- SnSiGe2 in R3m, +1% biaxial strain in the (10-10) plane: LAK D(E) averaged from about 0.2 eV below to about 0.2 eV above EF 0.016 states/eV per atom
- rutile titanium dioxide: DFT (PBEsol) (remark: doubtful) total (electronic + ionic) dielectric constant 446.1; vs experimental value: static permittivity 114 (rutile, pigment)
- Ge3HfO8 in Immm, uniaxially strained by +1.5% along [010]: DFT (PBEsol) (remark: doubtful) calculated E_gap 1.53 eV
- ordered GaP0.75Sb0.25 in Amm2: PET-MAD-S 1.6+D3(BJ) (machine-learned potential) volume 21.9 Å^3/atom
- Ba3ZrHf2O9 in P-3m1: r2SCAN meta-GGA shear modulus (VRH average) 106.2 GPa, Young's modulus (Voigt–Reuss–Hill average) 263.3 GPa, C11 305.7 GPa, C12 95.33 GPa, C13 104.3 GPa
- tantalum pentoxide in Cmmm, -1.2% (010) biaxial strain: PBE0@PBE calculated direct gap Eg,dir 5.356 eV; vs experimental value: unstrained Ta2O5 (Amm2): band gap 4.0 eV (powder, diffuse reflectance)
- zinc-blende Si0.5Ge0.5: DFT-LDA shear modulus (VRH average) 62.49 GPa, Young's modulus (Voigt–Reuss–Hill average) 150.8 GPa, energy relative to the P3m1 phase 5.17 meV/atom, VRH Poisson's ratio 0.207, Vickers hardness HV from an empirical formula 9.436 GPa
- Na5AgF6 in P2/m: DFT (PBE) electron band mass 0.70 m_e
- SnSi2Ge3 in I-4m2, -1.5% biaxial strain in the (001) plane: PBE0 (remark: doubtful: the step to a band edge, which was taken from another method's bands, may not hold here) calculated direct gap Eg,dir 1.529 eV
- layered hexagonal scandium nitride: HSEsol calculated direct gap Eg,dir 2.232 eV; vs experimental value: ScN (rock-salt, Fm-3m): smallest direct gap 2.1 eV
- Ag2GaAlS4 in Ama2: r2SCAN meta-GGA (remark: doubtful: it includes the strain energy of another functional's geometry) total-energy difference E − E(ordered I-4) 104.0 meV/atom
- HfMoCN in R3m: DFT (PBE) D(E) averaged from about 0.2 eV below to about 0.2 eV above EF 0.393 states/eV per atom, mean Fermi velocity ⟨vF⟩ 5.120 10⁵ m/s
- perovskite RbMnF3 in Pm-3m, +2.4% biaxial strain in the (001) plane: r2SCAN meta-GGA volume 15.6 Å^3/atom
- ordered Ga0.75Al0.25As in Amm2, under 6 GPa: GFN1-xTB (tight binding) (remark: without LO-TO splitting) highest Γ-point phonon frequency 372 cm⁻¹
- mercury telluride in P6_3mc: DFT (PBEsol) mass density 7.881 g/cm3, mean NN distance 2.819 Å, lattice constant a 4.606 Å, c 22.59 Å, average Hg-site bond length (4 nearest neighbors) 2.821 Å; vs experimental value: HgTe (F-43m): density 8.2 g/cm³ (300 K)
- ordered Sn0.5Ge0.5S0.5Se0.5 in R3m: MACE-MPA-0 (machine-learned potential) E_form -0.30 eV atom⁻¹
- platinum disulfide in P-3m1: r2SCAN+rVV10 (remark: doubtful: it relaxed to a cell whose proportions differ from the given one's by over 8%; without LO-TO splitting) highest Γ-point phonon frequency 344 cm⁻¹; vs experimental value: PtS2 (P-3m1): highest zone-centre phonon 343 cm⁻¹ (film, Raman)
- anatase-type SnO2 in I41/amd: GW (G0W0@PBEsol) calculated E_gap 3.15 eV; vs experimental value: SnO2 (rutile, P42/mnm): band gap 3.54 eV (298 K, direct)
- ordered In0.75Ga0.25Te0.25Se0.75 in P3m1, +2% uniaxial deformation along [0001], cell otherwise fixed: HSE06@PBE calculated direct gap Eg,dir 1.033 eV
- MoReSe4, sheet: r2SCAN meta-GGA WF 4.48 eV
- Mg3Zn2CdSe6 in P31m: MACE-MPA-0 (machine-learned potential) C44 16.22 GPa, VRH Poisson's ratio 0.325, aggregate compressional wave velocity VP 4.185 km s⁻¹, transverse elastic wave velocity in the polycrystal 2.130 km s⁻¹, θD^el 238.3 K
- ordered Sr0.5Ca0.5SnO3 in P4/mmm: DFT (PBEsol) volume 13.2 Å^3/atom
- WPF in P-6m2: rev-vdW-DF2 mass density 8.641 g/cm3, mean NN distance 2.417 Å, lattice constant a 2.829 Å, c 12.96 Å, mean distance between the W site and its first-shell neighbors 2.554 Å
- CrTiNbN3 in P-3m1, P-3m1 atomic arrangement with 33% mixed pairs: PET-OMat-S (machine-learned potential) volume 9.8 Å^3/atom
- Cu3VSeS3 in R3m, +1.5% (0001) biaxial strain: SevenNet-l3i5 (machine-learned potential) strain-induced change in total energy 1.741 meV/atom, average in-plane stress (tensile positive) 0.905 GPa
- FePd2Pt in Pmmm: DFT (PBEsol) volume 14.1 Å^3/atom
- ordered Ta0.75Nb0.25C in Pmmm: revTPSS (remark: doubtful: it includes the strain energy of another functional's geometry) E_form -0.72 eV atom⁻¹
- Pb2SSe in Fd-3m: PET-OMAD-S (machine-learned potential) shear modulus (VRH average) 24.47 GPa, Young's modulus (Voigt–Reuss–Hill average) 63.21 GPa, maximum zone-centre vibrational frequency of the computational cell 181.1 cm⁻¹, total-energy difference E − E(ordered P4/mmm) -8.177 meV/atom, VRH Poisson's ratio 0.291, aggregate compressional wave velocity VP 3.211 km s⁻¹
- Mg2ZrVS6 in R3: r2SCAN meta-GGA D(E) averaged from about 0.2 eV below to about 0.2 eV above EF 0.394 states/eV per atom, degree of spin polarisation around EF 99.93 %, largest local spin magnetic moment μ_spin 1.158 μB
- Hf2Ti2C3N in R-3m, +3% uniaxial strain along [0001]: DFT (PBE) lattice constant a 3.161 Å, c 31.71 Å, mass density 9.127 g/cm3, mean NN distance 2.235 Å, distance from hafnium to the closest atom in its first coordination shell 2.236 Å, maximum first-shell Hf–neighbour separation r_max 2.323 Å
- Cd2ZnSe3 in I-4m2: DFT (PBEsol) volume 26.2 Å^3/atom
- MgScAlO4 in R3m, +1.5% (0001) biaxial strain: rigid-ion Morse (force field) volume 10.9 Å^3/atom